Computed values

* monoclinic MgCaSe2 [C2/m]: r2SCAN meta-GGA hole conductivity effective mass (directional harmonic mean) 0.447 m_e, Γ-point frequency of the computational cell's topmost phonon branch 286.4 cm⁻¹
* Hg5SSeTe3 [Cm]: SevenNet-0 (machine-learned potential) bulk modulus B0 35 GPa
* NaTl-type AlLi, (110) plane strained biaxially by +2.25%: HSE06 hybrid DFT calculated VBM–CBM gap 0.00 eV [experiment: unstrained AlLi (NaTl type, Fd-3m): band gap = 0 eV (metallic, no gap)]
* orthorhombic ZnHgS2 [Pmn21]: r2SCAN meta-GGA (remark: doubtful: two programs disagree under PBEsol) isotopically pure lattice thermal conductivity κ_pure at 300 K, averaged over x, y and z 1.572 W m⁻¹ K⁻¹
* rhombohedral Al2In3As5 [R3m], at a pressure of 1 GPa: SCAN+rVV10 cell volume per atom 25.4 Å^3/atom
* HgAlSI [P3m1]: vdW-DF3-opt2 formation energy -0.75 eV/atom
* hexagonal TiN [P-6m2]: r2SCAN meta-GGA cell volume per atom 9.8 Å^3/atom [experiment: TiN (Fm-3m): volume = 9.51 Å³/atom (diffraction)]
* tetragonal GaZn2Ca3 [P4/mmm], (100) plane strained biaxially by -1%: WC electronic density of states near the Fermi level (within about 0.2 eV) 0.509 states/eV per atom, strain energy 1.028 meV/atom, average in-plane stress (σxx + σyy)/2 (tensile > 0) -0.604 GPa
* Mg2CdO3 [Immm]: r2SCAN meta-GGA density ρ 5.407 g/cc, average nearest-neighbor distance 2.114 Å, a-axis lattice constant 3.082 Å, b-axis lattice constant 4.441 Å, lattice parameter c 9.380 Å, average Mg-site bond length (6 nearest neighbors) 2.166 Å
* ScAuO2 [R-3m]: HSE06 hybrid DFT calculated VBM–CBM gap 3.03 eV
* tetragonal LiBS2 [I-42d]: vdW-DF2 lowest Γ-point phonon frequency excluding acoustic modes (imaginary reported as negative) 167.6 cm⁻¹
* trigonal BiTa2K3O9 [P-3m1]: MACE-MPA-0 (machine-learned potential) Voigt–Reuss–Hill shear modulus 94.81 GPa, VRH-averaged elastic modulus E 232.4 GPa, C11 263.0 GPa, C12 73.79 GPa, C13 89.12 GPa, C33 241.5 GPa
* rhombohedral TiPbSc2O6 [R3]: r2SCAN meta-GGA cell volume per atom 12.4 Å^3/atom
* hexagonal SnAuSr [P63/mmc]: DFT (PBEsol) (remark: doubtful: it relaxed to a cell whose proportions differ from the given one's by over 8%) c-axis resistivity–mean free path product 9.893 10⁻¹⁶ Ω m²
* Na2LiInBr4Cl2 [P1]: DFT (PBEsol) bulk modulus B0 13 GPa
* rhombohedral Al3InAsSb3 [R3m]: rev-vdW-DF2 cell volume per atom 29.9 Å^3/atom
* hexagonal ZnMg3O4 [P-6m2]: DFT (PBEsol) cell volume per atom 11.1 Å^3/atom
* tetragonal CuRhAg4 [I422], same cell size and shape as Mg4RhCu: MS-B86bl electronic density of states near the Fermi level (within about 0.2 eV) 0.473 states/eV per atom
* Hf3GeO8 [Pmmm]: DFT (PBEsol) (remark: doubtful: two programs disagree under PBEsol) total (electronic + ionic) dielectric constant 28.1
* MgHfNi2 [Fm-3m]: AM05 lowest Γ-point phonon frequency excluding acoustic modes (imaginary reported as negative) 139.0 cm⁻¹
* tetragonal PbCdCu2S4 [I-42m]: PET-MAD-S 1.6 (machine-learned potential) cell volume per atom 22.0 Å^3/atom
* Ag3VTe4 [P-43m]: DFT (PBEsol) (remark: without LO-TO splitting) highest phonon wavenumber at q = 0 (without LO–TO splitting) 256 cm⁻¹
* cubic SnRaO3 [Pm-3m]: r2SCAN+D3(BJ)-ATM formation energy -2.42 eV/atom
* orthorhombic YSc2N3 [Immm]: PET-OMAD-S (machine-learned potential) cell volume per atom 12.2 Å^3/atom